| Formula | Symmetry | Case | Theory | Remark | Result | experiment |
|---|---|---|---|---|---|---|
| MoCoNi | P3m1, #156 | - | MACE-MPA-0 (machine-learned potential) | - | modulus of rigidity (Hill average) 43.94 GPa; Young's modulus E in the Hill approximation 122.8 GPa; C11 298.9 GPa; C12 195.5 GPa; C13 117.2 GPa; C33 348.6 GPa | - |
| (100) Ir3RhIn4 surface | I4/mmm, #139 | thickness t = 11.4 Å | r²SCAN+SOC | doubtful: it includes the strain energy of another functional's geometry | surface energy σ 1.12 J m⁻² | - |
| (001) Hf4TiC2N3 surface | Immm, #71 | thickness t = 7.9 Å | HSE06 hybrid DFT | - | average DOS within approximately ±0.2 eV of the Fermi level 0.267 states/eV per atom | - |
| EuAuAs | P6_3/mmc, #194 | - | HSE06 hybrid DFT | - | magnetic moment per atom 2.33 μB/atom | saturation moment per atom 2.4 μB (in a saturating field, in the basal plane, 1.7 K, magnetisation isotherm) |
| ScSnO2 | R-3m | (11-20) surface, 8.0 Å film | DFT (PBEsol) | - | surface energy σ 1.08 J m⁻² | - |
| HoVO4 | I41/amd | - | r²SCAN0 | doubtful | computed widest DOS gap near the Fermi level E_F 5.459 eV | band gap 3.79 eV (optical absorption) |
| Sr4Pt2Pd | R-3m, #166 | - | r²SCAN+SOC | - | average volume per atom 28.3 Å³/atom | - |
| InGa2P2As | Imm2, #44 | - | r2SCAN meta-GGA | - | modulus of rigidity (Hill average) 44.36 GPa; Young's modulus E in the Hill approximation 111.3 GPa; VRH Poisson's ratio 0.254; longitudinal wave velocity of the polycrystalline aggregate 5.324 km/s; speed of sound (shear waves, polycrystal) 3.057 km/s; elastic Debye temperature θ_D 356.5 K | - |
| hafnium triselenide | P2_1/m, #11 | substitutional carbon on the selenium site (site 1 of 3), 1-in-24 replacement | r²SCAN+D3(BJ) | - | lattice parameter along the a axis 5.364 Å; b-axis length 3.766 Å; unit-cell parameter c 9.417 Å; average distance from the dopant site to its nearest neighbor 1.945 Å; change in cell volume per atom 0.126 % | - |
| (110) NiAu3 surface | P4/mmm, #123 | thickness t = 10.2 Å | DFT (PBEsol) | - | average DOS within approximately ±0.2 eV of the Fermi level 0.880 states/eV per atom | - |
| (001) zinc molybdenum oxide surface | P2/c, #13 | thickness t = 9.7 Å | HSE06 hybrid DFT | - | ionization potential (IP) 8.93 eV | - |
| (11-20) Pb3CdSnS5 surface | R3m, #160 | thickness t = 8.2 Å | mBEEF | - | electron affinity χ 3.23 eV | - |
| Zr3Nb4N7 | Cm, #8 | neutral vacancy on the zirconium sublattice (site 1 of 3), 42-atom cell, chemical potentials of the pure elements | vdW-DF-cx | doubtful: it includes the strain energy of another functional's geometry | energy of formation 3.09 eV | - |
| Ir4Rh2Co2Al7Ga | R-3m, #166 | well-separated dopants | PET-OMAD-S (machine-learned potential) | doubtful: the cell, or its vacuum, may be too small for this result | pair interaction energy E_int (negative values indicate attraction) 0.005 eV | - |
| RbCrSe2 | R-3m | (11-20) surface, 7.6 Å film | r2SCAN meta-GGA | - | magnetic moment per atom 0.75 μB/atom | - |
| (100) Ag2Cu7 surface | C2/m, #12 | thickness t = 15.6 Å | MACE-MPA-0 (machine-learned potential) | - | surface energy σ 1.16 J m⁻² | - |
| Nb4Pd7Pt5 | Cm, #8 | - | BEEF-vdW | - | ΔH_f -0.52 eV atom⁻¹ | - |
| Hf2CSe | P63/mmc | (11-20) surface, 8.5 Å film | PET-MAD-S 1.6 (machine-learned potential) | - | surface energy σ 2.18 J m⁻² | - |
| NaAlPo2 | I4/mcm, #140 | - | mBEEF | doubtful | orientationally averaged effective hole mass (harmonic average) 0.408 mₑ | - |
| PtPd12Bi3 | P4/mmm, #123 | neutral vacancy on the palladium sublattice (site 1 of 5), periodic cell with 32 atoms | DFT (PBEsol) | - | average DOS within approximately ±0.4 eV of the Fermi level 0.768 states/eV per atom | - |
| (100) InGa4AsSb4 surface | Imm2, #44 | thickness t = 8.7 Å | r²SCAN+SOC | doubtful: it includes the strain energy of another functional's geometry | surface energy σ 0.55 J m⁻² | - |
| PtAg2 | P2/m | (100) surface, 6.9 Å film | r2SCAN meta-GGA | - | mean distance to the closest neighbouring atom 2.783 Å; film thickness t from the outermost nuclear positions 5.008 Å; minimum distance between any two atoms 2.690 Å | - |
| (010) CdSbO2Cl surface | P2_1/m, #11 | thickness t = 6.0 Å | r2SCAN meta-GGA | - | ionization potential (IP) 6.07 eV | - |
| CsLaSTe | R3m, #160 | substitutional yttrium on the lanthanum site, 1-in-13 replacement | HSE06 hybrid DFT | - | lattice parameter along the a axis 4.501 Å; unit-cell parameter c 25.58 Å; doped-site bond distance d_avg, averaged over the 6 nearest neighbours 2.973 Å; change in cell volume per atom -0.783 % | - |